Simulation summary

| Compound | Space group | System | Functional | Result | experiment |
|---|---|---|---|---|---|
| inverse perovskite Eu3PbO | - | - | r²SCAN+rVV10 | magnetic moment 4.20 μB/atom | - |
| double perovskite Sr2YSbO6 | - | - | r²SCAN | density 5.69 g/cm³; energy above competing phases -72 meV/atom; cohesive energy 5.67 eV/atom | - |
| Hf2Pt3 | I4/mmm | - | r²SCAN | density 17.76 g/cm³; energy above competing phases 10 meV/atom; cohesive energy 7.14 eV/atom; states at Fermi level 0.40 per eV per atom | - |
| BeZn2As2 | P-4m2 | - | r²SCAN | volume 17.6 Å³/atom | - |
| BeMnO3 | R-3c | - | GGA-PBE | density 4.42 g/cm³; energy above competing phases 133 meV/atom; cohesive energy 5.37 eV/atom | - |
| RaBaSiSeS3 | Pnma | - | a fit to the RPA's screening (on r²SCAN's bands) | inverse range of the screening 1.24 Å⁻¹ | - |
| EuSiSe3 | P-1 | - | r²SCAN+U, with Eu²⁺ and U = 5 eV | position of the lowest empty 4f level by r2SCAN+U 10.0 eV; position of the highest filled 4f level by r2SCAN+U -0.5 eV | - |
| Li8Zn5Pb3 | P-43m | - | r²SCAN | volume 16.9 Å³/atom | - |
| AgAuBr4 | I4/mcm | - | rev-vdW-DF2 | volume 27.3 Å³/atom | - |
| Li11Ni5O16 | Cm | - | r²SCAN+U | volume 8.0 Å³/atom | - |
| CaAl2Se4 | P4/nbm | - | r²SCAN | density 3.84 g/cm³; energy above competing phases 9 meV/atom; cohesive energy 4.17 eV/atom | - |
| Lu4GaS8 | F-43m | - | GGA-PBE | magnetic moment 0.00 μB/atom | - |
| CsAuTeO5 | C2/m | - | r²SCAN | formation energy -1.05 eV/atom | - |
| KSrSb | P63/mmc | start: r²SCAN | G0W0 from r²SCAN | least direct gap by G0W0 from r2SCAN 1.53 eV; excess of the least direct gap over the band gap by G0W0 from r2SCAN 0.00 eV | - |
| HfO2 | P-62m | compare: structure | GGA-PBEsol | volume in PBEsol 9.68 Å³ per atom; formation energy in PBEsol -3.445 eV per atom | HfO2 (P21/c): volume = 11.53 Å³/atom (diffraction); HfO2 (phase not stated): formation enthalpy = -1113 kJ/mol (298 K) |
| GaCrSe3 | Fddd | - | GGA-PBE | volume 22.2 Å³/atom | GaCrSe3 (Pnma): volume = 23.41 Å³/atom (diffraction) |
| ZrMnPt2 | Fm-3m | - | r²SCAN | density 13.06 g/cm³; energy above competing phases 94 meV/atom; cohesive energy 5.96 eV/atom; states at Fermi level 0.58 per eV per atom | - |
| NbOCl2 | C2 | - | r²SCAN | formation energy -2.08 eV/atom | formation enthalpy = -185.1 kcal/mol (298 K) |
| CsLi3Te2 | C2/m | - | r²SCAN | density 3.70 g/cm³; energy above competing phases 17 meV/atom; cohesive energy 2.87 eV/atom | - |
| Ag2In2GeSe6 | Cc | - | r²SCAN+rVV10 | density 5.75 g/cm³; energy above competing phases 7 meV/atom; cohesive energy 3.35 eV/atom | - |
| CsSbF6 | R-3 | - | r²SCAN | bulk modulus 14 GPa | - |
| Cu(OH)Cl | P21 | - | r²SCAN+rVV10 | magnetic moment 0.00 μB/atom | - |
| ZrCl | P-3m1 | - | rev-vdW-DF2 | density 4.79 g/cm³; energy above competing phases 50 meV/atom; states at Fermi level 0.70 per eV per atom | - |
| orthorhombic perovskite FeTiO3 | - | - | r²SCAN+U | computed band gap 1.20 eV | - |